DFT results

Q: What does GGA-PBEsol give for FrRb4H5 (Immm) (remark: without LO-TO splitting)?
A: The ω_max(Γ) is 719 cm^-1.

Task: estimate the HSEsol result for SrPtZn (Pnma).
Answer: mean density of states in a window of roughly ±0.4 eV centred on EF 0.272 states/eV per atom

Q: What does GGA-PBEsol give for SrMgZn (#187)?
A: The lattice parameter a is 4.831 Å, the lattice parameter c is 4.167 Å, the D_calc is 3.496 g/cm3, the mean nearest-neighbour (NN) spacing is 3.020 Å and the shortest interatomic distance is 2.789 Å.

Q: What does GGA-PBEsol give for ordered K₁.₂₅Na₀.₇₅O (#44)?
A: The effective mass of electrons is 0.35 m_0.

Task: estimate the HSE result for TaVCuPtPd₁₂ (#71).
Answer: E_f -0.34 eV atom⁻¹

Q: What does HSE06+D3(BJ) give for a two-dimensional (2D) nanosheet of TiGeTe₄ (#36) (2-layer-thick film)?
A: The E_vac − E_CBM is 3.93 eV.

Q: What does HSE give for Si substituting for As (site 4 of 4) in AlB3As4 (R3m) (1 in 16) (remark: doubtful: it includes the strain energy of another functional's geometry)?
A: The substitution energy is 0.41 eV.

Task: estimate the HSE12s result for a neutral Ti-site vacancy (site 4 of 5) in Ti₅V₃C₄ (#8) (supercell size: 36 atoms).
Answer: mean density of states in a window of roughly ±0.4 eV centred on EF 0.499 states/eV per atom

Q: What does vdW-DF3-opt1 give for K₂CuIrH₆ (#164) (remark: doubtful: it includes the strain energy of another functional's geometry)?
A: The E_f is -0.32 eV atom⁻¹.

Task: estimate the rSCAN result for a neutral Zn-on-Hf antisite in YHf₂Zn₆ (#191) (supercell size: 27 atoms) (remark: doubtful: the average over energy may be far from the value at the Fermi level itself, and can even change the other way).
Answer: mean density of states in a window of roughly ±0.4 eV centred on EF 0.535 states/eV per atom

Q: What does rSCAN give for NaAsS₂ (#15)?
A: The calculated lowest direct bandgap is 1.736 eV.
In the lab, NaAsS2 (P21/c) shows a band gap of 2.23 eV.

Task: estimate the GGA-PBEsol result for CsLiZrF₆ (#149).
Answer: calculated band gap Eg 7.01 eV

Q: What does rev-vdW-DF2 give for the (11-20) surface of CaPtP (P63/mmc) (8.0 Å film)?
A: The calculated band gap Eg is 0.00 eV.

Q: What does rMS-RPBEl give for TaPd₃ (#59)?
A: The mean density of states in a window of roughly ±0.2 eV centred on EF is 0.516 states/eV per atom.

Task: estimate the BLYP result for the (101̄1) surface plane of Cs₂Sb₂Al₂O₇ (#164) (8.7 Å slab).
Answer: E_vac − E_CBM 2.19 eV

Q: What does r²SCAN give for a (110)-oriented slab of Ca₃Pd₂Au (thickness ≈ 7 Å, Ag substituted for the outermost Au)?
A: The calculated band gap Eg is 0.00 eV.

Q: What does PET-OMat-S (machine-learned potential) give for the (010) surface of SrRhBi (P21/m) (4.5 Å film)?
A: The surface formation energy is 0.67 J/m^2.

Q: What does r2SCAN+rVV10 give for Hf₄AlP (#124)?
A: The mean density of states in a window of roughly ±0.4 eV centred on EF is 0.543 states/eV per atom.

Task: estimate the r²SCAN result for NiO (#166).
Answer: maximum spin magnetic moment on a single atom 1.592 μB
When it is measured, the ordered moment is 2 μB (rhombohedral, for Ni, neutron diffraction).

Task: estimate the vdW-DF2 result for the (11-20) surface of Co3Pd3Ni (R3m) (6.5 Å film) (remark: doubtful: it includes the strain energy of another functional's geometry).
Answer: surface formation energy 1.27 J/m^2

Q: What does r²SCAN give for a substitutional Pb impurity at the Tl site (6-fold site) in Cs₂Tl₃Br₅ (#12) (1 of 9 replaced)?
A: The substitution energy is 1.59 eV.

Q: What does r²SCAN give for MgLaAgSi2 (I-4m2)?
A: The mean density of states in a window of roughly ±0.2 eV centred on EF is 0.420 states/eV per atom.

Task: estimate the r²SCAN result for a substitutional F impurity at the O site in NiTeO₂ (#166) (1 of 16 replaced).
Answer: mean density of states in a window of roughly ±0.4 eV centred on EF 0.204 states/eV per atom, net spin magnetization integrated over the cell 0.091 μB and maximum spin magnetic moment on a single atom 1.643 μB

Task: estimate the HSE result for a substitutional Sn impurity at the As site in Ag₃AsS₄ (#121) (1 of 5 replaced).
Answer: calculated largest energy gap near the Fermi level 1.519 eV and calculated energy gap between occupied and unoccupied states 0.000 eV